According to PBE+D3, 21R-SiC (space group R3m) (+0.5% biaxial strain in the (11-20) plane) has a hole conductivity effective mass (directional harmonic mean) of 0.630 mₑ, a ΔE vs. the undeformed cell of 0.907 meV atom⁻¹ and an average of the two in-plane principal stresses (tension taken as positive) of 2.728 GPa. Experimentally, unstrained SiC (6H, P63mc) has a hole mass of 1 m_e (single overall value).
According to optB88-vdW, hexagonal ordered W0.5Mo0.5S2 (space group P-6m2) has a cell volume per atom of 18.4 A^3/atom.
At the revPBE level, MnAu2 (space group I4/mmm) (-1.5% biaxial strain in the (001) plane) shows a near-Fermi-level density of states (DOS, window half-width ≈ 0.2 eV) of 0.300 states/eV per atom, an average Fermi velocity of 8.455 10⁵ m/s, a spin polarization near EF of 0.30 % and a largest atomic spin magnetic moment of 3.882 μB. As measured, unstrained MnAu2 (I4/mmm) has an ordered moment of 3.6 μB (powder, for Mn, 0 K, neutron diffraction).
According to r2SCAN, Ga6PN5 (space group P31m) has a formation enthalpy of -0.51 eV atom⁻¹.
According to PBE+D3(BJ), monoclinic BiCu2SbS4 (space group P2_1/m) has a formation enthalpy of -0.34 eV atom⁻¹.
According to PBEsol0, In4TeSeS2 (space group P3m1) has a calculated band gap of 1.08 eV.
At the r2SCAN level, monoclinic V4Fe3CaO12 (space group C2/m) shows a net spin moment of 0.21 Bohr magnetons per atom.
At the PBEsol level, Ir2PtCuAl8 (space group C222) (+2.4% uniaxial strain along [001], other dimensions held) shows a mean nearest-neighbour distance of 2.600 Å, a distance from platinum to the closest atom in its first coordination shell of 2.596 Å and a d_max from Pt to its first coordination shell of 2.622 Å.
According to r2SCAN+SOC, rhombohedral Sn2TiSe6 (space group R-3) (-1.5% (0001) biaxial strain) has a near-Fermi-level density of states (DOS, window half-width ≈ 0.2 eV) of 0.270 states/eV per atom.
According to HSE06@PBE, hexagonal ordered InGa0.5Al0.5S3 (space group P-6m2) has a calculated band gap of 1.29 eV.
According to PET-OMat-S (machine-learned potential), orthorhombic MoB4 (space group Immm) (remark: without LO-TO splitting) has a top zone-centre optical mode of 824 cm⁻¹.
At the PET-OMat-S (machine-learned potential) level, tetragonal ordered Ge0.1Si0.9 (space group I-4) shows a polycrystalline shear modulus in the Voigt-Reuss-Hill approximation of 59.11 GPa, a VRH-averaged elastic modulus E of 143.8 GPa, an elastic stiffness c11 of 153.7 GPa, an elastic stiffness c12 of 44.85 GPa, an elastic stiffness c13 of 54.68 GPa and an elastic stiffness c33 of 144.5 GPa.
At the HSE03 level, orthorhombic SnMnLiO4 (space group Pmc2_1) (ferromagnetic) shows a net spin moment of 0.57 Bohr magnetons per atom.
At the PBE level, monoclinic ordered In0.5Ga0.25Al0.25N (space group Cm) (-2% uniaxial deformation along [100]) shows a calculated band gap of 0.77 eV.
According to PBEsol, MoSnSi (space group P3212) has a formation enthalpy of -0.08 eV atom⁻¹.
At the EAM (force field) level, L12 AgAu3 (space group Pm-3m) shows a minimum optical phonon frequency ω_min at the Γ point (imaginary modes negative) of 84.39 cm⁻¹.
According to PBEsol, rhombohedral ordered Mg0.4Zn0.6S0.8Se0.2 (space group R3m) (+3% (0001) biaxial strain) has a hole conductivity effective mass (directional harmonic mean) of 0.422 mₑ, a ΔE vs. the undeformed cell of 13.25 meV atom⁻¹ and an average of the two in-plane principal stresses (tension taken as positive) of 3.308 GPa.
At the PET-MAD-S 1.6 (machine-learned potential) level, trigonal CdSe (space group P3_221) shows a polycrystalline shear modulus in the Voigt-Reuss-Hill approximation of 19.11 GPa, a VRH-averaged elastic modulus E of 50.21 GPa, an elastic stiffness c11 of 64.91 GPa, an elastic stiffness c12 of 26.30 GPa, an elastic stiffness c13 of 36.41 GPa and an elastic stiffness c33 of 82.75 GPa. Measurements on CdSe (P63mc) find a shear modulus of 15.3 GPa and a Young's modulus of 50 GPa.
According to r2SCAN, hexagonal GeC (space group P6_3/mmc) (optimized from the NiAs prototype) (remark: doubtful: it includes the strain energy of another functional's geometry) has a formation enthalpy of 1.37 eV atom⁻¹.
At the PBE level, hexagonal Ti3B2Si (space group P6_3/mmc) (-1.6% (0001) biaxial strain) shows an out-of-plane strain ε⊥ for the (0001) orientation of 1.325 %.
According to r2SCAN, Pt6GaPb (space group P4/mmm) has a calculated band gap of 0.00 eV.
According to HSEsol, cubic ZrO2 (space group Fm-3m) has a calculated minimum vertical band gap of 5.349 eV. In experiments on ZrO2 (monoclinic, P21/c), the smallest direct gap is 5.3 eV (electron energy loss spectroscopy).
According to HSE06, cubic perovskite HfPbO3 (input space group Pmmm, No. 47) has an energy difference ΔE with respect to the Pm-3m phase of 0.00 meV atom⁻¹.
According to rev-vdW-DF2, trigonal Al2Ge2Se2S3 (space group P3m1) has a calculated band gap of 0.00 eV.
According to PBE+D3(BJ), monoclinic MoTe2 (space group P2_1/m) (-2.4% biaxial (001) strain at constant perpendicular cell length) has a mean nearest-neighbour distance of 2.714 Å, a distance from tellurium to the closest atom in its first coordination shell of 2.691 Å and a d_max from Te to its first coordination shell of 2.764 Å.
According to LDA, triclinic TaYBr7Cl (space group P1) (remark: doubtful: the cell may not be fully relaxed) has a conduction-band effective mass of 1.46 mₑ.
According to PBEsol, tetragonal Ni3Co2Si10 (space group I4/mmm) (-2.25% (001) biaxial strain) has a unit cell dimension a of 3.691 Å, a c lattice constant of 27.41 Å, a crystallographic density Dx of 5.112 g/cc, a mean nearest-neighbour distance of 2.285 Å, a distance from silicon to the closest atom in its first coordination shell of 2.274 Å and a d_max from Si to its first coordination shell of 2.783 Å.
According to SevenNet-0 (machine-learned potential), monoclinic ordered PtNiGe0.5Si1.5 (space group Pm) has a cell volume per atom of 14.2 A^3/atom.
At the PBEsol level, tetragonal NiFeMn (space group I4mm) (-1.5% (001) biaxial strain) (remark: doubtful) shows a unit cell dimension a of 2.395 Å, a c lattice constant of 10.73 Å, a crystallographic density Dx of 9.142 g/cc, a mean nearest-neighbour distance of 2.395 Å, a distance from nickel to the closest atom in its first coordination shell of 2.395 Å and a d_max from Ni to its first coordination shell of 2.481 Å.
At the LDA level, tetragonal ordered CdS0.5Se0.25Te0.25 (space group P4mm) shows a cell volume per atom of 22.2 A^3/atom.
At the MACE-MPA-0+D3(BJ) (machine-learned potential) level, orthorhombic Li3PSeS3 (space group Ama2) shows a cell volume per atom of 19.2 A^3/atom.
At the PBE level, tetragonal ordered Ba0.5Sr0.5Bi3 (space group P4/mmm) (-3% uniaxial deformation along [100]) shows a near-Fermi-level density of states (DOS, window half-width ≈ 0.2 eV) of 0.539 states/eV per atom and a uniaxial normal stress (compression negative) of -0.509 GPa.